Simulation summary

HSEsol predicts that AuNa3S2 in R-3c has an average volume per atom of 22.9 Å^3/atom. In experiments on it, the volume is 23.31 Å³/atom (diffraction). r²SCAN predicts that IrInS3 in Pna2_1 has a magnetic moment of 0.00 Bohr magnetons per atom. r²SCAN predicts that SrLiP in P6_3/mmc has a theoretical bandgap energy of 1.74 eV. r²SCAN predicts that Ta2Os5IrB in P4/nmm has a shear modulus μ of 189 GPa and an E-modulus of 482 GPa. PBEsol predicts that AuTi2N MAX phase has a theoretical bandgap energy of 0.00 eV. r²SCAN predicts that InNa2SbS4 in C2 has a density of 3.79 g/cm³ and an energy relative to competing phases of 72 meV per atom. r²SCAN+rVV10 gives TaK3Te4 in I-43m an E_form of -0.92 eV atom⁻¹. PBE predicts that TiBaSe3 in P6_3/mmc has an E_form of -1.51 eV atom⁻¹. r²SCAN gives Bi2Pb3Si3O12 in P2_1 a density of 7.29 g/cm³, an energy relative to competing phases of 12 meV per atom and a cohesive energy of the solid of 5.16 eV atom⁻¹. r²SCAN+rVV10 gives SnCaNa2Se4 in P2/m an average volume per atom of 24.7 Å^3/atom. HSE06 predicts that Sc2CI2 in Ibam has a theoretical bandgap energy of 2.24 eV. r²SCAN predicts that Fe2SrN3 in Cmc2_1 has an average volume per atom of 13.1 Å^3/atom. r²SCAN predicts that ZnLi2GeO4 in Pmn2_1 has a density of 4.19 g/cm³, an energy relative to competing phases of -34 meV per atom and a cohesive energy of the solid of 4.53 eV atom⁻¹. r²SCAN+U gives FeVO3F in Cc a max. atomic moment of 3.88 Bohr magnetons, a volume magnetization μ_0M of 0.00 T and an E(lowest non-FM order) − E(FM) of -78 meV per magnetic atom. r²SCAN gives Mg2PtSi in P63/mmc a density of 6.69 g/cm³, a cohesive energy of the solid of 4.11 eV atom⁻¹ and a D(E_F) of 0.20 per eV per atom. r²SCAN gives BiTi2 in I4/mmm a density of 7.83 g/cm³, an energy relative to competing phases of -32 meV per atom, a cohesive energy of the solid of 4.13 eV atom⁻¹ and a D(E_F) of 0.50 per eV per atom. r²SCAN predicts that Cs2CrO4 in P21/m has a first-step weight loss due to O2 release of 3.5 %. r²SCAN+rVV10 predicts that HoBS3 in P63/m has a density of 4.15 g/cm³ and an energy relative to competing phases of 125 meV per atom. HSE06 gives NaLi3(SO4)2 in P1 an E_form of -1.93 eV atom⁻¹. r²SCAN gives KLiMoO4 in P63 an average volume per atom of 16.5 Å^3/atom. HSE06 gives double perovskite Cs2AgSbCl6 in Fm-3m a theoretical min. direct gap of 3.29 eV, a density of 3.74 g/cm³ and an energy relative to competing phases of 2 meV per atom. r²SCAN predicts that MgB2ON2 in Cmc2_1 has a density of 3.14 g/cm³, an energy relative to competing phases of 302 meV per atom and a cohesive energy of the solid of 6.03 eV atom⁻¹. r²SCAN predicts that Cd4Ti3C2 in R-3m (no spin) has a bulk elastic modulus of 106 GPa. r²SCAN predicts that Au3BaGe in P4/nmm has a density of 11.32 g/cm³, an energy relative to competing phases of -42 meV per atom, a cohesive energy of the solid of 3.82 eV atom⁻¹ and a D(E_F) of 0.49 per eV per atom. r²SCAN+rVV10 predicts that HfCuKTe2S in Cmcm has an average volume per atom of 25.5 Å^3/atom. r²SCAN gives the (100) surface of Pd3B in Pnma a workfunction of 4.41 eV. PBE gives Lu3Ni in Cmcm a theoretical bandgap energy of 0.00 eV. r²SCAN+rVV10 predicts that PdK2F4 in C2/m has a theoretical min. direct gap of 2.57 eV. r²SCAN predicts that Mn3NiZn2O8 in C2/m has a density of 5.51 g/cm³, an energy relative to competing phases of 19 meV per atom, a cohesive energy of the solid of 4.71 eV atom⁻¹ and a D(E_F) of 0.02 per eV per atom. HSE06 gives In5AgSe8 in P-42m a theoretical min. direct gap of 1.25 eV. Experimentally, In5AgSe8 (P-42m) has a band gap of 1.1 eV (polycrystal, UV-vis absorption edge). r²SCAN+rVV10 gives ordered CuTe0.5Se0.5 in P2_1 a magnetic moment of 0.00 Bohr magnetons per atom. r²SCAN+rVV10 gives LBO (LiB3O5) a bulk elastic modulus of 91 GPa.